We ran bond-order (force field) on zinc-blende cadmium selenide (under uniaxial strain of +1.5% in the [001] direction) (remark: without LO-TO splitting) and found that its maximum zone-center phonon frequency (no LO-TO splitting) is 227 cm^-1. When unstrained CdSe (zincblende, F-43m) is measured, the zone-centre TO phonon is 169 cm⁻¹ (300 K).
We ran MACE-MPA-0 (machine-learned potential) on tetragonal germania (+0.8% (001) biaxial strain) (remark: without LO-TO splitting) and found that its maximum zone-center phonon frequency (no LO-TO splitting) is 763 cm^-1. In experiments on unstrained GeO2 (rutile-type, P42/mnm), the highest zone-centre phonon is 873 cm⁻¹ (300 K, micro-Raman spectroscopy).
We ran PET-OMAD-S (machine-learned potential) on ordered Al$_{0.5}$Ga$_{0.5}$P in #115 (remark: without LO-TO splitting) and found that its maximum zone-center phonon frequency (no LO-TO splitting) is 426 cm^-1.
When ordered Mg$_{0.5}$Zn$_{0.5}$O in #31 (under uniaxial strain of -3% in the [010] direction, other dimensions fixed) is calculated with revPBE+D3 (remark: without LO-TO splitting), the maximum zone-center phonon frequency (no LO-TO splitting) is 568 cm^-1.
We ran PET-OMat-S (machine-learned potential) on AuCuIn$_{4}$Sn$_{4}$ in #5 (remark: without LO-TO splitting) and found that its maximum zone-center phonon frequency (no LO-TO splitting) is 153 cm^-1.
When Bi$_{2}$InN$_{3}$ in #164 is calculated with DFT-r2SCAN (remark: without LO-TO splitting), the maximum zone-center phonon frequency (no LO-TO splitting) is 444 cm^-1.
We ran CHGNet 0.3.0 (machine-learned potential) on AsNbO4 in Cmcm (remark: without LO-TO splitting) and found that its maximum zone-center phonon frequency (no LO-TO splitting) is 742 cm^-1.
When KLuS2 in R-3m (at 2 GPa) is calculated with MACE-MPA-0 (machine-learned potential) (remark: without LO-TO splitting), the maximum zone-center phonon frequency (no LO-TO splitting) is 283 cm^-1. In experiments on KLuS2 (R-3m) at ambient pressure, the highest zone-centre phonon is 287 cm⁻¹ (single crystal, 300 K, Raman).
We ran SevenNet-0 (machine-learned potential) on HfTiSi4 in Amm2 (remark: without LO-TO splitting) and found that its maximum zone-center phonon frequency (no LO-TO splitting) is 359 cm^-1.
We ran MACE-MPA-0 (machine-learned potential) on AlKO$_{6}$ScTa in #99 (remark: without LO-TO splitting) and found that its maximum zone-center phonon frequency (no LO-TO splitting) is 770 cm^-1.
When STO (SrTiO$_{3}$) in #99 (at the lattice parameters of BaTiO$_{3}$) is calculated with DFT-r2SCAN (remark: without LO-TO splitting), the maximum zone-center phonon frequency (no LO-TO splitting) is 589 cm^-1. Experimentally, unstrained SrTiO3 (cubic perovskite, Pm-3m) has a highest zone-centre phonon of 544 cm⁻¹ (single crystal, 300 K, infrared ellipsometry).
We ran DFT-PBE on an atomically thin sheet of tin monoxide (SnO) (both in-plane lattice constants changed by -1%) (remark: without LO-TO splitting) and found that its maximum zone-center phonon frequency (no LO-TO splitting) is 515 cm^-1.
We ran PET-OMAD-S (machine-learned potential) on InAs in P63mc (on the lattice of InSb) (remark: without LO-TO splitting) and found that its maximum zone-center phonon frequency (no LO-TO splitting) is 161 cm^-1. Measurements on unstrained InAs (zinc blende, F-43m) find a highest zone-centre phonon of 218.7 cm⁻¹ (300 K, micro-Raman backscattering).
When ordered Hf$_{0.25}$Zr$_{0.25}$Ti$_{0.5}$O$_{2}$ in #35 (under uniaxial strain of +0.5% in the [100] direction) is calculated with DFT-r2SCAN (remark: without LO-TO splitting), the maximum zone-center phonon frequency (no LO-TO splitting) is 797 cm^-1.
When FeNi in #123 (at the lattice parameters of FePt) is calculated with DFT-PBEsol (remark: without LO-TO splitting), the maximum zone-center phonon frequency (no LO-TO splitting) is 177 cm^-1.
When hafnium diselenide (HfSe$_{2}$) in #164 (at the lattice parameters of HfS$_{2}$) is calculated with vdW-DF2 (remark: without LO-TO splitting), the maximum zone-center phonon frequency (no LO-TO splitting) is 217 cm^-1.